Computed values

Calculations on NdPtSb in F-43m with HSE06 (remark: 4f levels left out) yield a calculated Eg (direct) of 0.88 eV.
With PBEsol, we obtain for Mo7C6 in Imm2 an enthalpy of formation of -0.07 eV atom⁻¹.
Calculations on Nb2GaC MAX phase with r2SCAN yield a bulk modulus of 188 GPa.
With derived from HSE06, and from the study of self-trapping (r²SCAN+rVV10, with the carrier's self-interaction removed), with any spin-orbit correction, we obtain for AsO2 in Pna21 a calculated Eg (incl. any SOC shift) − STH level depth of 2.17 eV.
With r2SCAN, we obtain for CaFe4Si2 in P42/mnm a V/N of 14.5 Å3/atom.
With r2SCAN, we obtain for Sc2O3 in R-3c a shear modulus of elasticity of 89 GPa and an E of 231 GPa. Measurements on Sc2O3 (Ia-3) find a Young's modulus of 241.24 GPa (ceramic, transparent, low porosity). Measurements on Sc2O3 (cubic, Ia-3) find a shear modulus of 90 GPa (293 K).
With r2SCAN, we obtain for Pt3Ag3Ga in P-6m2 a D_calc of 13.73 g/cm3, a ΔE vs. competing phases of 31 meV per atom, a cohesive energy of the solid of 4.31 eV atom⁻¹ and a density of states at the Fermi energy of 0.41 per eV per atom.
With r²SCAN+rVV10, we obtain for ordered Na0.75Li0.25BiSe2 in R-3m a bulk modulus of 41 GPa.
Calculations on SbO(AsO4) in Pnma with r²SCAN+rVV10 yield a vertical energy gap from the conduction band edge to the next band up of 2.11 eV, a minimum energy spacing between the highest and second-highest valence bands near the band edge of 0.00 eV, a mh* along the lightest direction of 2.07 m_0, a largest principal effective mass of holes of 26.8 m_0, an absolute VBM offset between spin channels of 0.00 eV and a separation ΔE between the top valence band and the next lower band at the hole band edge of 0.00 eV.
Calculations on Sc3Ni in Pnma with r2SCAN yield a D_calc of 3.92 g/cm3, a ΔE vs. competing phases of -5 meV per atom, a cohesive energy of the solid of 4.44 eV atom⁻¹ and a density of states at the Fermi energy of 1.09 per eV per atom.
With HSE06, we obtain for CoGaO3 in C2/m a calculated energy band gap of 3.51 eV.
Calculations on β-In2Se3 in R-3m with r2SCAN yield an enthalpy of formation of -0.66 eV atom⁻¹. In experiments on In2Se3 (hexagonal), the formation enthalpy is -343 kJ/mol.
Calculations on Na26Li2Mg24RhBi25 in P2 with r2SCAN yield a D_calc of 4.88 g/cm3, a ΔE vs. competing phases of 43 meV per atom, a cohesive energy of the solid of 2.22 eV atom⁻¹ and a density of states at the Fermi energy of 0.17 per eV per atom.
With r²SCAN+rVV10, we obtain for ordered Na0.5Li0.5GaGeSe4 in P-4 a D_calc of 4.29 g/cm3, a ΔE vs. competing phases of 26 meV per atom and a cohesive energy of the solid of 3.45 eV atom⁻¹.
Calculations on Zr7Sn16TcO48 in P-31m with r2SCAN (remark: the magnetic order is undecided) yield a net magnetic moment μ of 0.04 μB per atom.
Calculations on Pr3Si2B15 in Pmma with PBEsol yield an enthalpy of formation of -0.45 eV atom⁻¹.
Calculations on TlBa2ReO6 in P21/c with r2SCAN yield a net magnetic moment μ of 0.00 μB per atom.
With LDA, we obtain for BaZn3Al2 in Pnma an enthalpy of formation of -0.23 eV atom⁻¹.
With r2SCAN, we obtain for AgAsO3 in Pn-3 (no spin) an enthalpy of formation of -0.93 eV atom⁻¹.
Calculations on Ca3Lu2Ge5 in Cmcm with r2SCAN yield a net magnetic moment μ of 0.00 μB per atom.
Calculations on Y2UN3 in Immm with r2SCAN yield a V/N of 14.7 Å3/atom.
With r2SCAN, we obtain for MgTa10O26 in Pc a D_calc of 8.36 g/cm3, a ΔE vs. competing phases of 39 meV per atom and a cohesive energy of the solid of 7.26 eV atom⁻¹.
Calculations on CuHgTeI in Pna21 with r²SCAN+rVV10 yield a net magnetic moment μ of 0.00 μB per atom.
With r2SCAN, we obtain for ScPd2Cd in Fm-3m an enthalpy of formation of -0.75 eV atom⁻¹.
With r²SCAN+rVV10, we obtain for a (201) slab of TiNb3S6 in Pmma a surface energy γ of 1.32 J m-2.
With r²SCAN+U, we obtain for Al2VO4 in P4122 a V/N of 9.6 Å3/atom.
With HSE06, we obtain for Au2SiO3 in P41 a V/N of 20.2 Å3/atom.
With r2SCAN, we obtain for orthorhombic Cr2B (spin-paired calculation) a V/N of 9.2 Å3/atom. In experiments on Cr2B (I4/mcm), the volume is 9.67 Å³/atom (diffraction).
Calculations on a (211) slab of LiTa3O3 in Pm-3m with r2SCAN yield a surface energy γ of 1.24 J m-2.
With r2SCAN, we obtain for AgZn6Al17O32 in P-4m2 a bulk modulus of 208 GPa.
With HSE06, we obtain for ZnBeO2 in Pca21 a net magnetic moment μ of 0.00 μB per atom.
With r2SCAN, we obtain for Ca5(HAsO4)2(AsO4)2·4H2O in C2/c a D_calc of 2.99 g/cm3, a ΔE vs. competing phases of 0 meV per atom and a cohesive energy of the solid of 4.50 eV atom⁻¹. As measured, it has a density of 3.04 g/cm³ (sainfeldite).